* ordered Ga₀.₅Al₀.₅N (#156): PBEsol lattice constant a 3.146 Å, lattice constant c 5.096 Å, density 4.741 g/cm³, mean distance to the nearest neighbour 1.909 Å, shortest distance between two atoms 1.898 Å
* AlNbO4 (Pbcn): MACE-MPA-0 (machine-learned potential) formation energy -2.90 eV per atom
* Hf₂ZrCN₂ (#156), neutral hafnium vacancy (VHf) (next to 3 C and 3 N), supercell of 24 atoms: RPBE density of states within about 0.4 eV of the Fermi level 0.161 states/eV per atom
* Ti₂CN (#166), (101̄0) surface plane, 5.2 Å thick film: r²SCAN (remark: doubtful: it includes the strain energy of another functional's geometry) surface energy 3.84 J/m²
* monoclinic indium digermanate, neutral interstitial germanium (Geᵢ), supercell of 33 atoms: HSE06@PBE theoretical widest gap near the Fermi level 1.821 eV, theoretical gap between filled and empty levels 0.921 eV; vs measured: undoped In2Ge2O7 (C2/m): band gap = 4.43 eV
* CuAu-I ordered In₀.₅Ga₀.₅As (#115), neutral gallium vacancy (VGa), supercell of 32 atoms: revPBE theoretical widest gap near the Fermi level 0.208 eV, theoretical gap between filled and empty levels 0.000 eV; vs measured: undoped In0.5Ga0.5As (alloy, F-43m): band gap = 0.81 eV
* rutile germanium oxide (#136), (001) surface plane, 7.2 Å thick film: AM05 theoretical band gap 0.57 eV; vs measured: bulk GeO2 (rutile, P42/mnm): band gap = 4.68 eV (10 K, optical absorption)
* zinc-blende mercury(II) sulfide, (110) surface plane, 14.6 Å thick film: HSE06 theoretical band gap 1.14 eV; vs measured: HgS (F-43m): optical gap = 0.54 eV (film, absorption edge from transmission and reflection)